wurtzite Si₀.₅Ge₀.₅ (P6₃mc), (101̄0) slab, 13.5 Å thick hydrogen-passivated film; HSE06@PBE; ionization potential 4.64 eV
NiPdGe₂ (Pmm2), (110) slab, 7.3 Å thick; DFT (PBE); computed band gap 0.00 eV
Sn₃Ti₂Se₁₀ (C2/m); PBE+D3(BJ); computed band gap 0.00 eV
Pt₂LaSi₂ (P4/nmm); DFT (PBE); lattice constant a 4.321 Å; lattice constant c 9.891 Å [lab value: a = 4.282, c = 9.827 Å (CaBe2Ge2-type tetragonal, powder X-ray diffraction)]
Si2CN4 (Aea2), (100) surface, 11.1 Å film; PBE+D3; electron affinity 3.05 eV
In₂SrP₂ (P6₃/mmc), (112̄0) slab, 6.1 Å thick; DFT (PBEsol); surface energy 0.88 J/m²
hcp Pt (P63/mmc), Ru substituting for Pt, 1 in 36; DFT (PBEsol); lattice constant a 2.727 Å; lattice constant c 4.680 Å; mean distance from the doped site to its 12 nearest neighbours 2.746 Å; change in volume per atom -0.362 %
Sn₂Ca₂SrBa (Pmn2₁), K incorporated on the Ca sublattice (KCa) (site 2 of 2), 1 out of 8; DFT (PBE) (remark: doubtful: it includes the strain energy of another functional's geometry); substitution energy 1.41 eV
ordered Sc₀.₈In₀.₂N (Immm), (010) slab, 4.5 Å thick; DFT (r2SCAN); mean distance to the nearest neighbour 2.169 Å; distance between the film's outermost nuclei 2.441 Å; shortest distance between two atoms 2.116 Å
C-type Lu₂Si₂O₇, neutral O interstitial (Oᵢ), vs. pure elements, 33 atoms/cell; RPBE (remark: doubtful: it includes the strain energy of another functional's geometry); formation energy 2.10 eV
In2O3 (C2/m), (100) surface, 6.4 Å film; PBE0+D3(BJ); electron affinity 4.68 eV [lab value: In2O3 (Ia-3): electron affinity 4.45 eV]
SnSi3 (R3m); GFN1-xTB (tight binding); volume 24.1 Å³ per atom